Computed values

## Cs3(NH3)4F3 in I-43d
r²SCAN results
gap slope with pressure: 162 meV/GPa
theoretical gap slope with log volume: -3.88 eV
theoretical least direct gap slope with log volume: -3.88 eV
hydrostatic bulk modulus: 24.0 GPa

## Sc6C2Sb3 in #139
r²SCAN results
states at the Fermi level per eV per atom of its element (Sc 3d): 0.54
states at the Fermi level per eV per atom of its element (C 2p): 0.077
states at the Fermi level per eV per atom of its element (Sb 5s): 0.005
states at the Fermi level per eV per atom of its element (Sb 5p): 0.083

## KAg2F4 in #15
r2SCAN shifted to the HSE06 gap results
refractive index at 589 nm (along b): 0.38
refractive index at 589 nm (nearly perpendicular to the ab plane): 0.44
refractive index at 589 nm (at 10° from a): 0.96

## Fe6Al2C in #123
r²SCAN results
site moments (Al): -0.04 μB
site moments (C): -0.04 μB

## LaIr6Si4 in #187
r²SCAN results
states at the Fermi level: 0.28 per eV per atom

## Tl4SnTe3 in #140
r2SCAN+rVV10 results
nearest neighbours (Tl–Te): 3.15 Å
nearest neighbours (Sn–Te): 3.26 Å

## TlSnVBr6 in #149
r2SCAN+U+rVV10 results
hole mass (in the ab plane): 8.3 m_e
hole mass (along c): 38 m_e

## V2MoRu3 in #123
r²SCAN results
permittivity at 633 nm (ε1): 4.3
permittivity at 633 nm (ε2): 42

## Ba5Ga2Al3Pb in #187
r²SCAN results
quadrupole coupling size (Al): 3.97 MHz
highest NQR line (Al): 1.12 MHz
field gradient Vzz (Pb): 4.82 ×10²¹ V/m²
field gradient's asymmetry (Pb): 0.00

## ordered Pd3In0.5Ga0.5 in #123
r²SCAN results
resistivity times mean free path along worst axis: 10.4 ×10⁻¹⁶ Ω m²

## NiRhB in #216
r²SCAN results
states at the Fermi level per eV per atom of its element (Ni 3d): 0.61
states at the Fermi level per eV per atom of its element (Rh 4d): 0.88
states at the Fermi level per eV per atom of its element (B 2p): 0.14

## Ca2Mg3Cu2Ga in Cm
r²SCAN results
states at the Fermi level: 0.34 per eV per atom

## Ag5Zn6Al in #71
r²SCAN results
interband ε2 (0.5 eV): 58
interband ε2 (0.75 eV): 39
interband ε2 (1 eV): 27
interband ε2 (1.25 eV): 27
interband ε2 (1.5 eV): 25
interband ε2 (2 eV): 18

## NiSc6Se5 in #12
r²SCAN results
states at the Fermi level per eV per atom of its element (Ni 3d): 0.11
states at the Fermi level per eV per atom of its element (Sc 3d): 0.35
states at the Fermi level per eV per atom of its element (Se 4p): 0.034

## Sc3Mg2Zr2 in #65
r²SCAN results
interband ε2 (0.5 eV): 69
interband ε2 (0.75 eV): 46
interband ε2 (1 eV): 37
interband ε2 (1.25 eV): 29
interband ε2 (1.5 eV): 27
interband ε2 (2 eV): 20

## Pu2Pt2Sn in P4/mbm
r²SCAN results
electrons per atom (filled shells, Sn 5s): 1.3
band centre from the Fermi level (filled shells, Sn 5s): -7.41 eV
electrons per atom (filled shells, Sn 5p): 2.4
band centre from the Fermi level (filled shells, Sn 5p): -2.74 eV

## BiZnO3 in R3
r²SCAN results
hole mass (in the ab plane): 2.7 m_e
hole mass (along c): 2.2 m_e

## NaTl2AgSe2 in #72
r2SCAN+rVV10 results
nearest neighbours (Ag–Se): 2.77 Å
nearest neighbours (Na–Se): 2.86 Å
nearest neighbours (Tl–Se): 3.22 Å

## CuAg4 in #139
r²SCAN results
unscreened plasma energy of free electrons: 8.85 eV
least unscreened plasma energy over polarisations: 8.64 eV
lowest plasmon: 7.31 eV
plasmonic quality −ε1/ε2 at 633 nm: 9.8
sunlight absorbed by an opaque piece: 12 %
daylight through a 10 nm film: 59 %

## Hf2MnCo3 in R-3m
r²SCAN results
states at Fermi level with spin-orbit coupling: 0.59 per eV per atom
cohesive energy with spin-orbit coupling: 5.16 eV/atom

## Ta5Fe in C2/m
r²SCAN results
elastic constant (C44): 65.5 GPa
elastic constant (C55): 66.9 GPa
elastic constant (C66): 62.9 GPa
elastic constant (C15): -4.6 GPa
elastic constant (C25): 3.6 GPa
elastic constant (C35): 1.5 GPa

## Ir6Zn5Sn in Immm
r²SCAN results
interband ε2 (0.5 eV): 43
interband ε2 (0.75 eV): 19
interband ε2 (1 eV): 11
interband ε2 (1.25 eV): 7.9
interband ε2 (1.5 eV): 7.0
interband ε2 (2 eV): 12

## MgMn3CrO8 in #8
r2SCAN+U results
mean electron mass: 2.60 m_e

## In2ZrBr2Cl4 in #12
r2SCAN+rVV10 results
quadrupole coupling size (Zr): 18.6 MHz
highest NQR line (Zr): 5.52 MHz
field gradient Vzz (Br): 7.30 ×10²¹ V/m²
field gradient's asymmetry (Br): 0.05
quadrupole coupling size (Br): 54.5 MHz
highest NQR line (Br): 27.3 MHz

## GdRuO4 in #2
r²SCAN results
elastic constant (C44): 55.6 GPa
elastic constant (C55): 45.2 GPa
elastic constant (C66): 98.5 GPa
elastic constant (C14): -16.7 GPa
elastic constant (C15): -13.5 GPa
elastic constant (C16): -4.7 GPa

## La2Ni3IrSi4 in P4mm
r²SCAN results
width of hyperbolic range: 0.00 eV
mean interband ε2 from 800 to 2500 nm: 38

## Ca5Si2Bi in #140
r²SCAN results
field gradient Vzz (Si): 4.06 ×10²¹ V/m²
field gradient's asymmetry (Si): 0.15
field gradient Vzz (Bi): 10.0 ×10²¹ V/m²
field gradient's asymmetry (Bi): 0.00
quadrupole coupling size (Bi): 102 MHz
highest NQR line (Bi): 17.1 MHz

## CaAgF5 in #2
r²SCAN results
electron mass (along [110]): 1.5 m_e
electron mass (along [1−10]): 20 m_e

## chromium sesquiselenide in #2
r²SCAN results
volume: 20.4 Å³/atom
observed: Cr2Se3 (R-3): volume = 19.49 Å³/atom (diffraction)

## La2RhGe in #11
r²SCAN results
electrons per atom (filled shells, La 5d): 2.1
band centre from the Fermi level (filled shells, La 5d): -1.94 eV
electrons per atom (filled shells, La 4f): 0.2
band centre from the Fermi level (filled shells, La 4f): -1.57 eV
electrons per atom (filled shells, Rh 4d): 8.3
band centre from the Fermi level (filled shells, Rh 4d): -2.36 eV

## La5Ir2Ag2 in Cmce
r²SCAN results
electrons per atom (filled shells, La 5d): 2.2
band centre from the Fermi level (filled shells, La 5d): -2.08 eV
electrons per atom (filled shells, La 4f): 0.2
band centre from the Fermi level (filled shells, La 4f): -1.96 eV
electrons per atom (filled shells, Ir 5d): 8.0
band centre from the Fermi level (filled shells, Ir 5d): -2.66 eV

## IrAl3 in #194
r²SCAN results
elastic constant (C11): 271 GPa
elastic constant (C12): 194 GPa
elastic constant (C13): 48.8 GPa
elastic constant (C33): 366 GPa
elastic constant (C44): 58.8 GPa